First-principles data

Formula  Symmetry  Case  Theory  Remark  V/N [Å³ per atom]  measured
SrCaMgAl7  P-4m2  at 8 GPa  r²SCAN  -  19.8  -
orthorhombic InCa₂  Cmc2₁, No. 36  -  MACE-MPA-0 (machine-learned potential)  doubtful: it relaxed to a cell whose proportions differ from the given one's by over 8%  34.1  InCa2 (Pnma): volume 32.53 Å³/atom (diffraction)
NbNi3  R-3m  -  GGA-PBEsol  -  11.9  NbNi3 (Pmmn): volume 12.32 Å³/atom (diffraction)
rhombohedral PbIn₂CoO₆  R3, No. 146  -  CHGNet 0.3.0 (machine-learned potential)  -  13.1  -
cubic CaSr₃O₄  Pm3̄m, No. 221  -  GGA-PBEsol  -  16.1  -
triclinic In₂Ca₂SrAs₄  P1, No. 1  ordered variant in P1  GGA-PBEsol  -  28.1  -
tetragonal ZnNi₃Hf₄  P4/mmm, No. 123  -  vdW-DF-cx  -  15.9  -
trigonal Co₅Ge  P3̄m1, No. 164  at 5 GPa  r²SCAN  -  11.1  -